We ran DFT (r2SCAN) on F$_6$MgPd in Fm$\bar{3}$m and found that its volume per atom is 14.6 Å³/atom. In the lab, F6MgPd (R-3) shows a volume of 12.06 Å³/atom (diffraction).
We ran HSE06+D3 on chalcopyrite In$_{0.5}$Ga$_{0.5}$P in I$\bar{4}$2d and found that its volume per atom is 22.1 Å³/atom.
We ran DFT (r2SCAN) on MnNi15Zn4 in P4/mmm and found that its volume per atom is 11.0 Å³/atom.
When Zr3N4 in Pnma (no spin) is calculated with r2SCAN+rVV10, the volume per atom is 11.7 Å³/atom. In the lab, Zr3N4 (I-43d) shows a volume of 10.94 Å³/atom (diffraction).
When IrLa$_2$O$_6$ in P2$_1$/c is calculated with DFT (r2SCAN), the volume per atom is 14.7 Å³/atom.
We ran r2SCANh on ZrMo2O8 in Pmn21 and found that its volume per atom is 18.0 Å³/atom. In experiments on it, the volume is 17.87 Å³/atom (diffraction).
We ran r2SCAN+rVV10 on NdBrF2 in P21/m and found that its volume per atom is 18.5 Å³/atom.
We ran DFT (r2SCAN) on Ho4Ir7Ge6 in Im-3m and found that its volume per atom is 17.0 Å³/atom.
When Bi$_3$La$_5$ in P6$_3$/mcm is calculated with r2SCAN+rVV10, the volume per atom is 34.0 Å³/atom.
When K3AuSn4 in Pmmn is calculated with r2SCAN+rVV10, the volume per atom is 35.2 Å³/atom.
We ran r2SCAN+rVV10 on AgAlHg$_2$Se$_4$ in I$\bar{4}$2m and found that its volume per atom is 26.6 Å³/atom.
When Fe5Co in P-3m1 is calculated with DFT (r2SCAN), the volume per atom is 11.6 Å³/atom.